YFeNiGe2 (I-4m2) by r2SCAN + SOC → MAE density -0.71 MJ/m³, MCA energy -0.36 meV per magnetic atom
LaBi$_{2}$Sb (P4/mmm, No. 123) by r2SCAN+rVV10 → Im ε$_{inter}$ at ħω = 0.5 eV 31, Im ε$_{inter}$ at ħω = 0.75 eV 40, Im ε$_{inter}$ at ħω = 1 eV 39, Im ε$_{inter}$ at ħω = 1.25 eV 38, Im ε$_{inter}$ at ħω = 1.5 eV 35, Im ε$_{inter}$ at ħω = 2 eV 24
CaAl$_{2}$SiN$_{4}$ (Pmn2$_{1}$, No. 31) by DFT (r2SCAN) → ΔH$_{f}$ -1.46 eV/atom
Y2AgAl3 (Fmmm) by DFT (r2SCAN) → (ρλ)_max (worst transport axis) 19.3 ×10⁻¹⁶ Ω m²
C$_{13}$H$_{14}$N$_{2}$O$_{4}$S$_{2}$ (P2$_{1}$, No. 4) by r2SCAN+rVV10 → average atomic basin volume of carbon from Bader analysis 10.8 Å3, average atomic basin volume of hydrogen from Bader analysis 5.5 Å3, average atomic basin volume of oxygen from Bader analysis 18.1 Å3, average atomic basin volume of nitrogen from Bader analysis 16.4 Å3, average atomic basin volume of sulfur from Bader analysis 5.6 Å3
BaAu2Ge2 (I4/mmm) by DFT (r2SCAN) → Im ε$_{inter}$ at ħω = 0.5 eV 36, Im ε$_{inter}$ at ħω = 0.75 eV 19, Im ε$_{inter}$ at ħω = 1 eV 13, Im ε$_{inter}$ at ħω = 1.25 eV 7.9, Im ε$_{inter}$ at ħω = 1.5 eV 8.0, Im ε$_{inter}$ at ħω = 2 eV 14
CaIr$_{2}$Al$_{10}$ (Cmcm, No. 63) by DFT (r2SCAN) → average atomic basin volume of calcium from Bader analysis 13.2 Å3, average atomic basin volume of iridium from Bader analysis 40.8 Å3, average atomic basin volume of aluminum from Bader analysis 11.6 Å3
TaNb$_{5}$W$_{4}$ (P4/mmm, No. 123) by DFT (r2SCAN) → nearest-neighbour bond length d(Nb–W) 2.78 Å, nearest-neighbour bond length d(Ta–Nb) 2.86 Å
PdAu$_{2}$Zn$_{2}$ (R-3m, No. 166) by DFT (r2SCAN) → average Bader charge of Pd -0.25 e, average Bader charge of Au -0.46 e, average Bader charge of Zn 0.59 e
CsRb$_{2}$CuO$_{2}$ (I4/mmm, No. 139) by r2SCAN+rVV10 → 2p orbital population per O atom (occupied states) 5.3, VBM-referenced center of mass of the occupied O 2p partial DOS -2.31 eV
BaAg (Cmcm, No. 63) by DFT (r2SCAN) → width of the hyperbolic region 0.00 eV, mean interband ε″ (800–2500 nm) 23
YCuAg (C2/m) by DFT (r2SCAN) → CIE 1976 lightness 79, a* (CIELAB colour) 1, CIE b* 9, colour coordinate C* (CIELAB) 9
Fe2Al (I4/mmm) by DFT (r2SCAN) → magnetic moment per atom 1.63 μB/atom
Ca$_{2}$GeSi (Amm2, No. 38) by DFT (r2SCAN) (remark: metallic, and in good metals electrons carry most of the heat) → Wiedemann–Franz estimate of κ$_{e}$ at room temperature 19 W/m·K, bulk-to-shear modulus ratio 1.35, longitudinal speed of sound 5.88 km/s, sound velocity v$_{T}$ (shear mode) 3.59 km/s, Debye-averaged speed of sound 3.96 km/s, characteristic Debye temperature Θ 408 K, glass limit of κ$_{lat}$ 0.87 W/m·K
LaMgAuP$_{2}$ (P3m1, No. 156) by DFT (r2SCAN) → modulus of the magnesium nuclear quadrupole coupling e²Qq/h 1.99 MHz, highest nuclear quadrupole resonance frequency of magnesium 0.596 MHz
La$_{3}$WO$_{6}$(BO$_{3}$) (P6$_{3}$, No. 173) by DFT (r2SCAN) → energy separation between the two highest valence bands 0.00 eV
Sr$_{2}$YTcO$_{6}$ (P2$_{1}$/c, No. 14) by DFT (r2SCAN) → average Bader charge of Sr 1.62 e, average Bader charge of Y 2.18 e, average Bader charge of Tc 2.36 e, average Bader charge of O -1.30 e
CuAu$_{3}$ (I4/mmm, No. 139) by DFT (r2SCAN) → (ρλ)_max (worst transport axis) 11.0 ×10⁻¹⁶ Ω m²
Ca$_{3}$Ag$_{4}$In$_{4}$ (Immm, No. 71) by DFT (r2SCAN) → ΔH$_{f}$ -0.37 eV/atom
La8Ru3Rh2 (C2/m) by DFT (r2SCAN) → 5d orbital population per La atom (occupied states) 2.0, La 5d-band center vs. E$_{F}$ (occupied states) -1.87 eV, 4f orbital population per La atom (occupied states) 0.2, La 4f-band center vs. E$_{F}$ (occupied states) -1.80 eV, 4d orbital population per Ru atom (occupied states) 7.5, Ru 4d-band center vs. E$_{F}$ (occupied states) -1.87 eV
Rb2NpBr4F2 (C2/m) by r2SCAN+rVV10 → Np spin moment magnitude (with SOC) 2.39 μB
C$_{20}$H$_{16}$Cl$_{2}$O$_{4}$S$_{2}$ (P-1, No. 2) by r2SCAN+rVV10 → nearest-neighbour bond length d(C–H) 1.08 Å, smallest carbon–carbon separation d$_{min}$ 1.38 Å, nearest-neighbour bond length d(O–S) 1.44 Å, nearest-neighbour bond length d(C–Cl) 1.73 Å
RbNaY$_{2}$Cl$_{8}$ (P2/m, No. 10) by hybrid DFT (HSE06) → computed electronic band gap 5.54 eV
SrTiIr (P4/nmm, No. 129) by DFT (r2SCAN) → strontium 4d density of states at the Fermi energy per eV per strontium atom 0.74, titanium 3d density of states at the Fermi energy per eV per titanium atom 1.69, iridium 5d density of states at the Fermi energy per eV per iridium atom 0.31
C14 Laves phase ScRe$_{2}$ by DFT (r2SCAN) → average volume per atom 17.1 Å^3/atom [observed: volume = 17.23 Å³/atom (diffraction)]
La$_{6}$IrPd$_{2}$ (P2$_{1}$/c, No. 14) by DFT (r2SCAN) → 5d orbital population per La atom (occupied states) 2.1, La 5d-band center vs. E$_{F}$ (occupied states) -1.70 eV, 4f orbital population per La atom (occupied states) 0.1, La 4f-band center vs. E$_{F}$ (occupied states) -2.00 eV, 5d orbital population per Ir atom (occupied states) 7.9, Ir 5d-band center vs. E$_{F}$ (occupied states) -3.09 eV
CaCu2Zn3 (P6/mmm) by DFT (r2SCAN) → width of the hyperbolic region 0.00 eV, mean interband ε″ (800–2500 nm) 35
Rb4Cu3PuCl12 (Fmmm) by r2SCAN+U+rVV10 → average Bader charge of Rb 0.88 e, average Bader charge of Cu 0.85 e, average Bader charge of Pu 2.10 e, average Bader charge of Cl -0.68 e
Ca$_{3}$AuSn$_{2}$ (P4/mmm, No. 123) by DFT (r2SCAN) → average volume per atom 26.5 Å^3/atom
NiAu$_{6}$Zn$_{5}$ (Immm, No. 71) by DFT (r2SCAN) → ΔH$_{f}$ -0.18 eV/atom
Sr2CuReN4 (P21/m) by DFT (r2SCAN) → convex hull distance ΔE$_{hull}$ 0.0 meV/atom, cohesive energy 5.05 eV/atom, D$_{calc}$ 6.51 g/cc, formation enthalpy with spin-orbit coupling -0.768 eV/atom
TiTa3Al2C2 (P3m1) by DFT (r2SCAN) → ħω_p 3.88 eV, rms band velocity at the Fermi level 4.90 ×10⁵ m/s, ρ·λ 17.5 ×10⁻¹⁶ Ω m², minimum unscreened plasma frequency 2.00 eV, ω$_{p}$,max 4.53 eV, product of bulk resistivity and mean free path (ρ$_{0λ}$) along the optimal axis 13.2 ×10⁻¹⁶ Ω m²